Calculated properties

HSEsol predicts that CoRu3MoTi3 in #99 (+1% isotropic strain within the (100) plane) (remark: doubtful) has an average volume per atom of 14.0 Å^3/atom. DFT-LDA gives cuprous hydride (CuH) in #186 (+1.2% isotropic strain within the (0001) plane) a hole conductivity effective mass (directional harmonic mean) of 0.429 m_e, a strain energy Es of 0.941 meV atom⁻¹ and an average in-plane stress (tensile positive) of 1.809 GPa. MACE-MPA-0 (machine-learned potential) predicts that Hg3Zn5S5Se3 in P3m1 has an elastic stiffness constant C44 of 15.26 GPa, a Poisson's ratio (Hill) of 0.338, a vL (polycrystal) of 3.727 km s⁻¹, a transverse elastic wave velocity in the polycrystal of 1.843 km s⁻¹ and a Debye temperature from elastic constants of 214.0 K. MS0 predicts that Zn4PbSe5 in #119 has an electron effective mass m* of 0.50 m_e. r2SCAN meta-GGA predicts that Yb2Eu2Bi2O in I4/mmm (+4.5% biaxial strain in the (001) plane) (remark: doubtful: the average over energy may be far from the value at the Fermi level itself, and can even change the other way) has a near-Fermi-level density of states (DOS, window half-width ≈ 0.2 eV) of 0.766 states/eV per atom. DFT (PBEsol) gives V3MoS6Se2 in #12 an E_f of -0.76 eV/atom. DFT (PBEsol) predicts that TaAg2LiSe4 in #82 has an E_f of -0.49 eV/atom. HISS gives Ti2N2S in #36 a calculated E_gap of 2.49 eV. HSE06 hybrid DFT predicts that VMoCr2N4 in #187 (-1.5% isotropic strain within the (0001) plane) has an average volume per atom of 8.3 Å^3/atom. rev-vdW-DF2 predicts that CrTa2S6 in #162 has a near-Fermi-level density of states (DOS, window half-width ≈ 0.2 eV) of 0.241 states/eV per atom, a spin polarization around the Fermi energy of -84.58 % and a maximum atom-resolved spin moment of 2.249 Bohr magnetons. DFT (PBEsol) predicts that Ba2CrNbO6 in Fm-3m (+0.8% uniaxial strain along [111]) (remark: not the ground state) has an average volume per atom of 12.8 Å^3/atom. BEEF-vdW predicts that Sn4NbS8Se2 in #156 (shear strain of +1.5% between the [11-20] and [0001] directions) has a near-Fermi-level density of states (DOS, window half-width ≈ 0.4 eV) of 0.168 states/eV per atom. HSE06+D3(BJ) predicts that Ga4TeSe3 in Cm (+0.8% uniaxial strain along [010]) has a calculated E_gap of 1.48 eV. r2SCAN meta-GGA gives In4AlNSb4 in R3m a near-Fermi-level density of states (DOS, window half-width ≈ 0.2 eV) of 0.126 states/eV per atom. HSE06 hybrid DFT gives ZnPb4S5 in #79 a calculated E_gap of 1.66 eV. DFT (PBEsol) gives TaCo2 in Fd-3m (at 6 GPa) an average volume per atom of 12.0 Å^3/atom. In experiments on TaCo2 (Fd-3m) at ambient pressure, the volume is 12.59 Å³/atom (diffraction). PBE+U predicts that Mn2KCs2F7 in #139 has a magnetic moment of 0.00 μ_B/atom. LDA (VWN) predicts that TiAl3N4 in Pm-3m (on the lattice of Al3InN4) has a near-Fermi-level density of states (DOS, window half-width ≈ 0.2 eV) of 0.207 states/eV per atom and a maximum atom-resolved spin moment of 0.000 Bohr magnetons. DFT (PBEsol) predicts that Hf3Zr2NbN6 in P3m1 has an elastic stiffness constant C33 of 564.2 GPa, an elastic stiffness constant C44 of 137.4 GPa, a Poisson's ratio (Hill) of 0.249, a vL (polycrystal) of 6.832 km s⁻¹, a transverse elastic wave velocity in the polycrystal of 3.947 km s⁻¹ and a Debye temperature from elastic constants of 580.3 K. r2SCAN+D3(BJ) predicts that Rb2I3BrF2 in I4mm has a calculated E_gap of 1.35 eV. r2SCAN meta-GGA predicts that Ni3In3Co4 in #156 has an average volume per atom of 15.0 Å^3/atom. PBEsol+D3(BJ) gives Rb2Sn2PBi in #156 an E_f of -0.29 eV/atom. DFT (PBEsol) gives Al4In2As5Sb in #156 (fixed In2Al4P5Sb cell) an electron effective mass m* of 0.33 m_e. HSEsol predicts that ZrRuCoAl in F-43m (remark: doubtful) has a calculated minimum direct band gap of 0.671 eV. HSE06 hybrid DFT gives ErZrBi in P4/nmm (at 6 GPa) a magnetic moment of 0.78 μ_B/atom. DFT (PBEsol) predicts that MnCuRbTe2 in #119 (+2.4% strain along [001], no Poisson relaxation) has a maximum atom-resolved spin moment of 4.084 Bohr magnetons, a strain energy Es of 1.601 meV atom⁻¹ and an axial stress under uniaxial loading (tensile positive) of 0.836 GPa. r2SCAN+rVV10 gives SnP4S7 in #164 an E_f of -0.01 eV/atom. r2SCAN meta-GGA predicts that Zn4TeSSe2 in #1 has a mass density of 5.162 g/cc, a mean nearest-neighbour distance of 2.420 Å, a unit-cell edge length a of 7.748 Å, a b-axis length of 7.749 Å and a lattice parameter c of 8.064 Å. PET-OMAD-S (machine-learned potential) predicts that Ni3In2Se2 in R-3m (-1% uniaxial strain along [1-100]) has a strain energy Es of 0.462 meV atom⁻¹ and an axial stress under uniaxial loading (tensile positive) of -0.907 GPa. HSE06 hybrid DFT gives Ir4ScMg in #216 (+0.5% uniaxial deformation along [111]) a near-Fermi-level density of states (DOS, window half-width ≈ 0.2 eV) of 0.636 states/eV per atom, a strain energy Es of 0.398 meV atom⁻¹ and an axial stress under uniaxial loading (tensile positive) of 1.526 GPa. r2SCAN meta-GGA predicts that Ga2MoHf2 in #127 has an average volume per atom of 17.5 Å^3/atom. r2SCAN meta-GGA gives Zn3Cd2Mg3O8 in #8 a unit-cell edge length a of 22.39 Å, a b-axis length of 3.323 Å, a lattice parameter c of 5.744 Å, a mass density of 5.001 g/cc, a mean nearest-neighbour distance of 1.991 Å and a ∠(a, c) of the conventional cell of 104.8 degrees.